According to r2SCANh, Ba1 Mg7 O12 Zn4 (P3m1, trigonal) has an E_form of -2.30 eV per atom.
At the hybrid DFT (HSE06) level, K2 Se4 Zn3 (Ibam, orthorhombic) shows a calculated energy band gap of 3.09 eV. Experiment gives K2 Se4 Zn3 (P2/c) a band gap of 2.97 eV (powder, diffuse reflectance).